Simulation summary

In2Ga4AlSb7 (space group Imm2) by DFT (LDA) => ΔHf -0.1 eV atom⁻¹
RbVF₆ (space group No. 166) by DFT (LDA) (remark: doubtful) => CBM effective mass 4.50 m₀
Sn3GeS2Se6 (space group P3m1), +2.4% uniaxial strain along [1-100] by r2SCAN+D3(BJ) (remark: without LO-TO splitting) => highest optical phonon frequency at Γ 326 cm-1
Ru₂Co (space group No. 15) by r2SCAN+rVV10 => calculated band gap 0.0 eV
SrCuF₄ (space group No. 140) by DFT (r2SCAN) => lowest zone-center optical phonon frequency (negative if imaginary) 75.73 cm-1
Hg₃In₃As₂PSe₃ (space group No. 8) by DFT (PBEsol) => volume 28 Å^3/atom
NaAuF6 (space group R-3) by vdW-DF-C09 => lowest zone-center optical phonon frequency (negative if imaginary) 101.1 cm-1
LaCoP (space group No. 109), +1.6% biaxial strain in the (001) plane by hybrid DFT (HSE06) => calculated band gap 0.0 eV
Al₂SbBi (space group No. 122) by DFT (PBEsol) => bulk modulus B0 48 GPa
Zn₂OS (space group No. 122) by r2SCAN+D3(BJ) => volume 15 Å^3/atom
wolframite-type ScNbO4 (space group P2/c), -2% uniaxial strain along [001] by HISS => calculated Eg^dir 6.214 eV, strain energy per atom 3.469 meV per atom, uniaxial stress (+ tensile, − compressive) -4.803 GPa; vs lab value: unstrained ScNbO4 (monoclinic wolframite-type, P2/c): band gap = 4.8 eV (powder, UV-vis diffuse reflectance)
RuIn₃ (space group No. 136), +3.6% shear strain between [001] and [110] by PET-MAD-S 1.6 (machine-learned potential) (remark: without LO-TO splitting) => highest optical phonon frequency at Γ 244 cm-1
Zr2AuZn (space group Cmmm) by DFT (r2SCAN) => cell parameter a 5.787 Å, length of lattice vector b 8.099 Å, c-axis lattice parameter 3.246 Å, ρ 9.709 g cm⁻³, average nearest-neighbor distance ⟨dNN⟩ 2.893 Å
In3Al2PSb4 (space group R3m), +3% biaxial strain in the (0001) plane by DFT (PBEsol) => calculated band gap 0.0 eV
ordered In₀.₂₅Ga₀.₅Al₀.₂₅As (space group No. 111) by DFT (PBEsol) => volume 24 Å^3/atom
Li₂CdI₄ (space group No. 111) by DFT (r2SCAN) => low-frequency dielectric constant 6